DFT results

We ran r2SCAN on La4Ti2Zn2Bi3AsO4 in No. 42 and found that its average volume per atom is 21.6 Å3/atom. We ran r2SCAN+SOC on Pt2ZnGe2 in No. 164 and found that its average volume per atom is 16.7 Å3/atom. In experiments on CdTe (F-43m), the volume is 34.01 Å³/atom (diffraction). When cadmium telluride (CdTe) in No. 62 is calculated with PBEsol, the average volume per atom is 32.1 Å3/atom. We ran PET-MAD-S 1.6 (machine-learned potential) on RbBrF in I4/mmm and found that its average volume per atom is 26.7 Å3/atom.